First-principles data

We ran r2SCAN+SOC on Cd substituting for Pd in Pd2AuAl in P4/mmm (1 in 16) (remark: doubtful: it includes the strain energy of another functional's geometry) and found that its substitutional energy is 1.14 eV.

When tetragonal Au$_{4}$Cu$_{4}$Ge in I4/mmm is calculated with PBEsol, the N(E) within ~0.4 eV of E$_{F}$ is 0.312 states/eV per atom.

We ran PBEsol on a neutral Pt self-interstitial in tetragonal Zr$_{4}$PtSi in P4/mcc (calculated in a cell of 24 atoms) and found that its N(E) within ~0.4 eV of E$_{F}$ is 0.911 states/eV per atom.

We ran r²SCAN on tetragonal Ti$_{4}$Nb$_{3}$(001) in I4/mmm (11.1 Å thick film) and found that its N(E) within ~0.2 eV of E$_{F}$ is 1.633 states/eV per atom.

When monoclinic ordered InBiS$_{0.5}$Se$_{0.5}$Te$_{2}$ in Cm is calculated with HSE06+D3(BJ), the calculated band-gap energy is 0.61 eV.

When the (001) surface of Pt6Pd5Ga in Immm (5.8 Å film) is calculated with LDA (remark: doubtful: it includes the strain energy of another functional's geometry), the specific surface energy is 2.43 J m⁻².

When the (10-10) surface of RuRh3 in P63/mmc (9.3 Å film) is calculated with SG4, the workfunction is 5.02 eV.

We ran HSE06 on trigonal Ru$_{5}$Ni$_{3}$(11$\bar{2}$0) in P3m1 (4.0 Å thick film) (remark: doubtful: it includes the strain energy of another functional's geometry) and found that its specific surface energy is 2.46 J m⁻².

When cubic Ta$_{4}$InSe$_{4}$S$_{4}$ in F$\bar{4}$3m is calculated with TM, the N(E) within ~0.4 eV of E$_{F}$ is 0.560 states/eV per atom.

When C on the P site in monoclinic ordered In$_{0.5}$Ga$_{0.5}$P$_{0.25}$As$_{0.75}$ in C2 (1 out of 4) is calculated with HSE06, the calculated widest DOS gap near the Fermi level E$_{F}$ is 0.889 eV and the calculated E$_{gap}$ (HOMO-LUMO) is 0.000 eV.

When a neutral Se self-interstitial in cubic Ag$_{3}$VSe$_{4}$ in P$\bar{4}$3m (calculated in a cell of 32 atoms) is calculated with PBEsol, the calculated widest DOS gap near the Fermi level E$_{F}$ is 0.385 eV and the calculated E$_{gap}$ (HOMO-LUMO) is 0.385 eV.

We ran r²SCAN on a sheet of SnPt2S2Se4 in C2/m (1 layer) (remark: doubtful: it includes the strain energy of another functional's geometry) and found that its ΔE$_{f}$ is -0.47 eV per atom.

When tetragonal BaIr$_{4}$Ge$_{6}$(001) in I$\bar{4}$2m (4.5 Å thick film) is calculated with r2SCAN+rVV10+SOC, the N(E) within ~0.2 eV of E$_{F}$ is 0.515 states/eV per atom.

We ran HSE06 on a neutral Sc-on-Au antisite in tetragonal Sc$_{2}$PdAu in P4/mmm (32-atom cell, μ$_{i}$ = μ$_{i}$(pure element)) (remark: doubtful: it includes the strain energy of another functional's geometry) and found that its energy of formation is 2.04 eV.

When Ta in Im-3m is calculated with PBEsol, the V/N is 17.7 Å³/atom. In experiments on it, the volume is 18.01 Å³/atom (diffraction).

We ran PBEsol on tetragonal Th$_{2}$NBiO(100) in I$\bar{4}$m2 (6.1 Å thick film) and found that its average nearest-neighbor distance is 2.433 Å, its geometric slab thickness excluding atomic radii is 4.051 Å and its shortest interatomic distance d$_{min}$ is 2.212 Å.

We ran PBEsol on a neutral Sb vacancy in zinc-blende InSb in F-43m (32-atom cell, Sb-rich) and found that its energy of formation is 2.49 eV.

When a neutral Ru-on-Mg antisite in cubic MgTaRuCo in F$\bar{4}$3m (32-atom cell, μ$_{i}$ = μ$_{i}$(pure element)) is calculated with TM (remark: doubtful: it includes the strain energy of another functional's geometry), the energy of formation is 1.52 eV.

We ran PET-MAD-S 1.6+D3(BJ) (machine-learned potential) on a 2D form of rhombohedral CaPS$_{3}$ in R$\bar{3}$ (1L) and found that its ΔE$_{f}$ is -1.23 eV per atom.

We ran HSE06 on tetragonal LaPt$_{3}$B in P4mm and found that its bulk elastic modulus is 177 GPa.

We ran GW (G0W0 from r2SCAN) on orthorhombic CaO$_{4}$Cl$_{2}$ in Ccce and found that its calculated minimum direct band gap is 6.050 eV.

When rhombohedral BiRu$_{3}$O$_{6}$ in R3 is calculated with HSE06, the N(E) within ~0.4 eV of E$_{F}$ is 0.433 states/eV per atom.

We ran HSE06 on rhombohedral ScInS$_{2}$(11$\bar{2}$0) in R$\bar{3}$m (3.7 Å thick film) and found that its average nearest-neighbor distance is 2.589 Å, its geometric slab thickness excluding atomic radii is 1.985 Å and its shortest interatomic distance d$_{min}$ is 2.445 Å.

When Co on the Fe site (next to 4 Al, 6 Fe and 4 Si) in tetragonal Fe$_{3}$AlSi$_{2}$ in P4/mmm (1 out of 12) is calculated with r²SCAN, the N(E) within ~0.4 eV of E$_{F}$ is 0.425 states/eV per atom.